PBE+D3(BJ) predicts that Al2GaB3N3As3 [P-62m] has a hole effective mass (harmonic mean over directions) of 0.200 m_0, a Voigt–Reuss–Hill shear modulus of 44.83 GPa, a Young's modulus (Voigt–Reuss–Hill average) of 113.0 GPa, a Γ-point frequency of the computational cell's topmost phonon branch of 937.7 cm⁻¹ and a Poisson's ratio (Voigt–Reuss–Hill average) of 0.261.

r²SCAN gives the (100) ordered Sc0.75Ga0.25N surface [I4/mmm] (6.7 Å thick film) a calculated lowest direct bandgap of 1.385 eV.

HSE06@PBE predicts that the (11-20) surface of PbSnSSe [R3m] (12.8 Å film) has a VBM depth below vacuum of 4.84 eV.

AM05 predicts that the Sb_Te defect (4-fold site) in B2Te5 [I4/m] (1 out of 20) (remark: doubtful: the moment doesn't fit the electron count, so bands are partly filled on this k-mesh) has a calculated widest gap in the density of states around EF of 0.405 eV and a calculated energy gap between occupied and unoccupied states of 0.000 eV.

GFN1-xTB (tight binding) gives Si5C [I-4m2] a mean density of states in a window of roughly ±0.4 eV centred on EF of 0.087 states/eV per atom.

PBEsol predicts that the (010) YSc2InN4 surface [C2/m] (4.9 Å thick film) has an avg. NN distance rNN of 2.191 Å, a distance between the top and bottom atomic planes of the slab of 3.367 Å and a shortest interatomic distance of 2.113 Å.

PET-OMAD-S (machine-learned potential) predicts that NiO [P4_2/mmc] has a volume per atom of 9.5 Å³/atom. Experimentally, NiO (Fm-3m) has a volume of 9.08 Å³/atom (diffraction).

PBE gives a (001)-cut slab of Co2Pd (~12 Å slab cut parallel to {110} of the cubic parent structure, with Mn occupying the outermost Co sites) a mean density of states in a window of roughly ±0.2 eV centred on EF of 0.897 states/eV per atom, a spin polarization ratio near the Fermi energy of -68.42 % and a largest atomic spin magnetic moment of 3.838 μ_B.

PBEsol gives the (001) Nb5Te4 surface [I4/m] (5.4 Å thick film) a mean density of states in a window of roughly ±0.2 eV centred on EF of 0.742 states/eV per atom.

PBEsol gives Zn2SnO4 [Pbam] a volume per atom of 11.5 Å³/atom.

PBEsol+D3(BJ) predicts that the S_As defect in Sb3AsSe3 [R3m] (1 out of 4) (remark: doubtful: it includes the strain energy of another functional's geometry) has a substitution energy of 0.92 eV.

AM05 gives the Ga_Cd defect (site 2 of 2) in Mg2CdZnO4 [Cm] (1 out of 4) (remark: doubtful: it includes the strain energy of another functional's geometry) a substitution energy of -0.72 eV.

PET-OMat-S (machine-learned potential) gives a neutral Te vacancy (next to 3 Cd and 1 Mn) in CdMnTe2 [Cm] (32-atom cell, from the pure elements) a defect formation energy of 2.58 eV.

PBE+D4 gives δ-GaSe an E_f of -0.56 eV atom⁻¹. When GaSe (phase not stated) is measured, the formation enthalpy is -161.2 kJ/mol.

PBEsol gives SnGeSi [P-3m1] a lattice parameter along the a axis of 4.150 Å and a lattice constant c of 10.23 Å.

PBE predicts that the (010) ordered Hf0.5Ti0.5O2 surface [P2_1/m] (5.5 Å thick film) has a calculated band gap Eg of 3.58 eV. As measured, Hf0.5Ti0.5O2 (orthorhombic, Pbcn) has an optical gap of 3.42 eV (film, as deposited, indirect allowed transition, XPS Hf:Ti 0.48:0.52, optical absorption).

PBE0 gives the v_O (q = 0) defect in ZnFe2O4 [I4_1/amd] (28 atoms per supercell) (remark: doubtful: the moment doesn't fit the electron count, so bands are partly filled on this k-mesh) a total magnetic moment per cell of 1 μ_B and a largest atomic spin magnetic moment of 4.170 μ_B.

PBEsol gives a (11-20)-cut slab of ordered Mg0.5Cd0.5S (~8 Å slab cut parallel to {110} of the cubic parent structure, with Te occupying the outermost S sites) a calculated lowest direct bandgap of 1.339 eV.

LDA gives the (111) surface of W [Im-3m] (3.6 Å film) a mean density of states in a window of roughly ±0.2 eV centred on EF of 1.700 states/eV per atom.

PBE gives the (100) surface of Ge2Si [I-4m2] (6.0 Å film, hydrogen-capped) an electron affinity (EA) of 3.22 eV.

PBEsol+D3 predicts that the (100) surface of AlB2N3 [I-4m2] (5.4 Å film) has a VBM depth below vacuum of 5.72 eV.

optB86b-vdW predicts that As4P [Cm] has a mean density of states in a window of roughly ±0.4 eV centred on EF of 0.141 states/eV per atom.

PBE+D3(BJ) gives TaWSSe3 [P3m1] (remark: doubtful) a mean density of states in a window of roughly ±0.4 eV centred on EF of 0.351 states/eV per atom.

r²SCAN+D3(BJ) predicts that a 2D sheet of ordered In0.5Ga0.5S [P-3m1] (N = 3 layers) has a hole effective mass (harmonic mean over directions) of 6.552 m_0.

PBEsol+D3(BJ) gives wurtzite GaP [P6_3mc] a volume per atom of 20.1 Å³/atom. As measured, GaP (F-43m) has a volume of 20.24 Å³/atom (diffraction).

PBEsol+D3 predicts that the (010) orthorhombic CsPbBr3 surface (9.3 Å thick film) has a calculated band gap Eg of 3.12 eV.

vdW-DF-cx predicts that a 2D sheet of YCBr [C2/m] (1-layer) has a cleavage energy Ecl of 0.25 J/m².

PBEsol predicts that Ca2AgZn [Amm2] has an incompressibility of 37 GPa.

PBEsol gives the v_Si (q = 0) defect (4-fold site) in ordered Ge1.5Si1.5N4 [Imm2] (relative to the pure elements, supercell of 28 atoms) (remark: doubtful: it includes the strain energy of another functional's geometry) a defect formation energy of 8.81 eV.

PBEsol predicts that Pd4TeSeS6 [P1] has a mean separation ⟨d⟩ between tellurium and its 3 closest neighbors of 2.514 Å.

LAK gives a (010)-cut slab of GaAl2P3 (~12 Å slab cut parallel to {110} of the cubic parent structure, with Sb occupying the outermost P sites) an electron affinity (EA) of 3.78 eV.

PBE0@PBE predicts that the (110) surface of C [Fd-3m] (16.4 Å film, hydrogen-capped) has a calculated band gap Eg of 3.34 eV. In experiments on bulk C (diamond, Fd-3m), the band gap is 5.4 eV (300 K).